compound & space group & expt. & functional & volume [Å³/atom] \\
\hline
ZnMn2WN4 & Pmn21 & - & HSE06 & 12.8 \\
CsIO$_{3}$ & I4cm, tetragonal & CsIO3 (R3m): volume 20.37 Å³/atom (296 K, diffraction) & r²SCAN & 20.6 \\